With PET-OMAD-S (machine-learned potential), we obtain for γ-CuBr (under uniaxial strain of +1% in the [111] direction) a mean atomic volume of 21.9 Å³/atom. As measured, unstrained CuBr (F-43m) has a volume of 23.09 Å³/atom (diffraction).